Calculations on Ba2SrWO6 (space group P2_1/c, #14) with an optimally tuned hybrid with spin-orbit coupling yield a theoretical band-gap energy of 5.1 eV.

With HSE06 hybrid DFT, we obtain for Tl2Sr2Pb2Mg3Ge4Se16 (space group I-42d, #122) a theoretical band-gap energy of 2.4 eV.

Calculations on Nb3SI7 (space group C2/m, #12) with HSE06 hybrid DFT yield a theoretical band-gap energy of 1.5 eV.

Calculations on BiCuTe2 (space group P3m1, #156) with HSE06 hybrid DFT (remark: without spin-orbit coupling) yield a theoretical band-gap energy of 1.1 eV.

With HSE06 hybrid DFT, we obtain for KSr2Hg2V3O12 (space group I4_1/acd, #142) a theoretical band-gap energy of 3.5 eV.

In the lab, Sr2WO5 (Pna21) shows a band gap of 4.0 eV (powder, UV-vis diffuse reflectance). Calculations on Sr2WO5 (space group Pna2_1, #33) with r2SCAN+U yield a theoretical band-gap energy of 3.6 eV.

Calculations on Ca2Pd3Zn (space group R-3m, #166) with r2SCAN meta-GGA yield a theoretical band-gap energy of 0.0 eV.

Calculations on Gd2Si3O9 (space group P6_3/mcm, #193) with HSE06 hybrid DFT yield a theoretical band-gap energy of 6.3 eV.

With HSE06 hybrid DFT, we obtain for Ag6Ge4Si6P12S (space group I-43m, #217) a theoretical band-gap energy of 1.4 eV.

Calculations on TlGaAl2As4 (space group Pmn2_1, #31) with HSE06 hybrid DFT yield a theoretical band-gap energy of 1.2 eV.

Calculations on LaZnO2F (space group Pnma, #62) with HSE06 hybrid DFT yield a theoretical band-gap energy of 3.9 eV.

Calculations on GaVO4 (space group R-3, #148) with r2SCAN+rVV10 yield a theoretical band-gap energy of 3.1 eV.

Calculations on NaPrS2 (space group P4/mmm, #123) with HSE06 hybrid DFT (remark: 4f levels left out) yield a theoretical band-gap energy of 1.1 eV.

Calculations on Ba2GeS4 (space group Pnma, #62) with HSE06 hybrid DFT yield a theoretical band-gap energy of 3.4 eV.

With r2SCANh, we obtain for TiPoO4 (space group C2/c, #15) a theoretical band-gap energy of 3.5 eV.

Calculations on Ba2MoO5 (space group I4cm, #108) with r2SCAN meta-GGA yield a theoretical band-gap energy of 3.1 eV.

Calculations on TiTa5B12 (space group P6/mmm, #191) with r2SCAN meta-GGA yield a theoretical band-gap energy of 0.0 eV.

With HSE06 hybrid DFT, we obtain for RuInGa2 (space group P21/c) a theoretical band-gap energy of 0.7 eV.

Calculations on NbSbF10 (space group P-1, #2) with HSE06 hybrid DFT yield a theoretical band-gap energy of 7.0 eV.

With r2SCAN+rVV10, we obtain for Rb4Ge2Sb2OS7I2 (space group P1, #1) a theoretical band-gap energy of 2.4 eV.

With HSE06 hybrid DFT, we obtain for Tl4PbO3 (space group Cm, #8) a theoretical band-gap energy of 0.7 eV.

Calculations on Cu2Au2Sn (space group R-3m, #166) with vdW-DF-cx yield a theoretical band-gap energy of 0.0 eV.

With r2SCAN meta-GGA, we obtain for Ni3Ge2 (space group Pmmn, #59) a theoretical band-gap energy of 0.0 eV.

With HSE06 hybrid DFT, we obtain for Cs2Zn2(SO4)3 (space group P2_13, #198) a theoretical band-gap energy of 6.4 eV.

Calculations on SrSnN2 (space group R-3m, #166) with r2SCAN meta-GGA yield a theoretical band-gap energy of 1.5 eV.

With r2SCAN meta-GGA, we obtain for ZnSbAs (space group P4_12_12, #92) a theoretical band-gap energy of 0.7 eV.

With HSE06 hybrid DFT, we obtain for Y2AlTeSeBr3Cl2 (space group C2, #5) a theoretical band-gap energy of 3.6 eV.

Calculations on Cs10Hf5O2F30 (space group C2/m) with HSE06 hybrid DFT yield a theoretical band-gap energy of 5.6 eV.

Calculations on Cs4CdGa12Sb6P4 (space group Cm, #8) with HSE06 hybrid DFT yield a theoretical band-gap energy of 0.9 eV.

With r2SCANh, we obtain for CaB4 (space group Pnma) a theoretical band-gap energy of 0.3 eV.

When CaSnO3 (Pnma) is measured, the band gap is 4.6 eV (powder, diffuse reflectance). Calculations on CaSnO3 (space group Pnma, #62) with r2SCAN meta-GGA yield a theoretical band-gap energy of 3.2 eV.

Calculations on MgGe4Se5 (space group R3m, #160) with HSE06 hybrid DFT yield a theoretical band-gap energy of 0.6 eV.